Simulation summary

GeHfN8Si2Sn2 [Cm] | PBEsol | shortest distance from Hf to its first shell of neighbours 2.083 Å | longest distance from Hf to its first shell of neighbours 2.234 Å
LuO6Sc2Ti [R32] | MACE-MPA-0 (machine-learned potential) (remark: without LO-TO splitting) | highest zone-center phonon 652 cm⁻¹
SnSSe, sheet | MACE-MPA-0 (machine-learned potential) | mean in-plane Young's modulus of the sheet 53.83 N/m
C2HfSi [P63mc], uniaxially strained by +3% along [11-20] | LDA | theoretical band gap 1.2 eV
BaNi2PAs [P4mm] | PBE | formation energy -0.6 eV per atom
Al2CuRu [P4/mmm] | TPSS | density of states within about 0.2 eV of the Fermi level 0.293 states/eV per atom | mean Fermi velocity 6.708 10⁵ m/s
ordered Sn0.5Si0.5C [P3m1], -2.25% equibiaxial strain in (0001) | MACE-MPA-0 (machine-learned potential) | lowest optical phonon at the zone centre (negative if imaginary) 154.0 cm⁻¹
Ga3AlN4 [Pm], at 4 GPa | HSE06@PBE | theoretical band gap 3.9 eV; vs expt.: Al0.25Ga0.75N (alloy): optical gap = 4.2 eV (film, nanostructure, 10 K, approximate absorption edge, waveguide layer in GaN quantum dot heterostructure, photoluminescence excitation)
Ti3AlN [Pm-3m], +3% uniaxial strain along [110], other dimensions held | LDA (remark: without LO-TO splitting) | highest zone-center phonon 666 cm⁻¹
wurtzite CuCl [P63mc] | PET-OMat-S+D3(BJ) (machine-learned potential) | lowest optical phonon at the zone centre (negative if imaginary) 27.01 cm⁻¹
wurtzite BeTe [P63mc], uniaxially strained by +0.75% along [11-20] | HSE06@PBE | theoretical band gap 2.7 eV; vs expt.: unstrained BeTe (zincblende, F-43m): band gap = 2.7 eV
Cr3NaO12V4 [P1] | r2SCAN | magnetic moment 0.8 μB per atom
Ba2TiPbO6 [Amm2], -1.5% uniaxial strain along [100] | r2SCAN+rVV10 | electron effective mass 0.55 electron masses
N2OZr2 [C2/m] | PBE | formation energy -2.1 eV per atom
AlBN2 [P3m1] | AM05 | volume 8 Å³ per atom
Pb2SSe [P2/m], +1% biaxial strain in the (010) plane | HSE06 | theoretical band gap 0.7 eV; vs expt.: unstrained PbS0.5Se0.5 (alloy, Fm-3m): band gap = 0.33 eV (300 K)
CoFe3Ni8 [Pmmm], under biaxial strain of -2.25% in the (100) plane, other dimensions fixed | EAM (force field) | energy relative to the unstrained cell 12.68 meV/atom | mean in-plane stress, positive in tension -8.594 GPa
S2Se4Sn3, freestanding sheet | PBEsol+SOC (remark: doubtful) | ionization energy 5.9 eV
Pb3Sn [P3m1], at p = 0.5 GPa | LDA | volume 37 Å³ per atom
ordered In0.5Ga0.5AlO3 [R3] | PBEsol | lattice constant a 5.006 Å | lattice constant c 13.55 Å | density 5.667 g/cm³ | mean distance to the nearest neighbour 1.913 Å | shortest distance from Ga to its first shell of neighbours 1.933 Å | longest distance from Ga to its first shell of neighbours 2.129 Å
F6K3Mo [Fm-3m], at p = 5 GPa | LDA | magnetic moment 0.3 μB per atom
Sb2Te3 [Pnma], +2.4% uniaxial strain along [001], other dimensions held | HSE06@PBE | theoretical band gap 0.8 eV; vs expt.: unstrained Sb2Te3 (phase not stated): band gap = 0.3 eV (thermal gap, slowly crystallized samples; zero gap also reported)
WMo3S6Se2 [Pmm2], +1.2% shear strain between [100] and [001] | GFN1-xTB (tight binding) (remark: doubtful: it relaxed to a cell whose proportions differ from the given one's by over 8%) | theoretical smallest direct gap 1.330 eV
PtS2Se2Sn, freestanding sheet, under an in-plane biaxial strain of +2.4% | rSCAN | electron affinity 5.0 eV